DFT results

At the MACE-MPA-0 (machine-learned potential) level, Cl5 Cs2 O1 Ta1 (I4mm, no. 107) shows a V/N of 32.7 A^3/atom.

At the PBEsol level, B2 PbSe (at 4 GPa) shows a V/N of 23.9 A^3/atom. Experimentally, PbSe (Fm-3m) at ambient pressure has a volume of 28.71 Å³/atom (diffraction).

At the MACE-MPA-0+D3(BJ) (machine-learned potential) level, Al1 Cd2 Cu1 Te4 (I-42m, no. 121) shows a V/N of 31.0 A^3/atom.

At the HSE06 level, pyrochlore La2Zr2O7 ((111) in-plane biaxial strain of -1.2%) shows a V/N of 14.0 A^3/atom. In experiments on unstrained La2Zr2O7 (Fd-3m), the volume is 14.35 Å³/atom (diffraction).

At the r²SCAN+rVV10 level, Ir1 Ni3 Ru4 (P2/m, no. 10) shows a V/N of 12.5 A^3/atom.

According to BLYP, Ba1 Bi2 (Fd-3m, no. 227) has a V/N of 40.1 A^3/atom.

According to r²SCAN, orthorhombic BaSi2 (Pnma, no. 62) ((010) in-plane biaxial strain of +1.5%) has a V/N of 30.1 A^3/atom. Measurements on unstrained BaSi2 (Pnma) find a volume of 29.03 Å³/atom (diffraction).

According to PBEsol, Ag1 Cd2 In1 Se4 (Cm, no. 8) has a V/N of 27.7 A^3/atom.

According to r²SCAN, cubic LuCu5 has a V/N of 13.7 A^3/atom.

At the HSEsol level, In1 N1 (F-43m, no. 216) shows a V/N of 15.1 A^3/atom. As measured, In1 N1 (P63mc) has a volume of 15.39 Å³/atom (diffraction).

At the r²SCAN level, Al1 B5 N6 (P3m1, no. 156) shows a V/N of 6.6 A^3/atom.

At the PET-MAD-S 1.6 (machine-learned potential) level, Hf1 P4 Zr3 (P-3m1, no. 164) shows a V/N of 18.5 A^3/atom.